First-principles data

When PbSnZn₂Te₄ (I-4, No. 82) is calculated with r²SCAN, the density is 5.551 g/cm³, the mean distance to the nearest neighbour is 2.777 Å, the lattice constant a is 6.975 Å, the lattice constant c is 11.89 Å and the mean distance from the Pb site to its 4 nearest neighbours is 3.163 Å.
We ran r²SCAN on TaNb₃Co₄Ge₄ (P-43m, No. 215) and found that its density is 8.988 g/cm³, its mean distance to the nearest neighbour is 2.454 Å, its lattice constant a is 5.669 Å, its mean distance from Nb to its 4 nearest neighbours is 2.455 Å and its mean distance from Ta to its 4 nearest neighbours is 2.454 Å.
We ran r²SCAN on Mg6AlIn (P4/mmm) and found that its density is 2.795 g/cm³, its mean distance to the nearest neighbour is 3.080 Å, its lattice constant a is 4.402 Å, its lattice constant c is 8.819 Å and its mean distance from the In site to its 12 nearest neighbours is 3.146 Å.
We ran r²SCAN on Sc8In (I4/mmm) and found that its density is 3.603 g/cm³, its mean distance to the nearest neighbour is 3.210 Å, its lattice constant a is 9.841 Å, its lattice constant c is 4.516 Å and its mean distance from the Sc site to its 12 nearest neighbours is 3.254 Å.
We ran r²SCAN on In4GaN5 (R3m) and found that its density is 6.739 g/cm³, its mean distance to the nearest neighbour is 2.093 Å, its lattice constant a is 3.464 Å, its lattice constant c is 42.61 Å and its mean distance from the N site to its 4 nearest neighbours is 2.126 Å.
We ran r²SCAN on V₆PtCd (Pm-3, No. 200) and found that its density is 8.977 g/cm³, its mean distance to the nearest neighbour is 2.428 Å, its lattice constant a is 4.841 Å and its mean distance from the Cd site to its 12 nearest neighbours is 2.725 Å.
When Ba3Zn2O5 (Immm) is calculated with r²SCAN, the density is 6.138 g/cm³, the mean distance to the nearest neighbour is 2.226 Å, the lattice constant a is 3.732 Å, the lattice constant b is 4.226 Å, the lattice constant c is 21.36 Å and the mean distance from the Zn site to its 4 nearest neighbours is 2.053 Å.
We ran r²SCAN on D019 La₃Al and found that its density is 5.955 g/cm³, its mean distance to the nearest neighbour is 3.290 Å, its lattice constant a is 7.250 Å, its lattice constant c is 5.436 Å and its mean distance from the La site to its 12 nearest neighbours is 3.550 Å. Measurements on it find a density of 5.971 g/cm³ (hexagonal, X-ray density) and a = 7.25 Å (polycrystal, X-ray diffraction).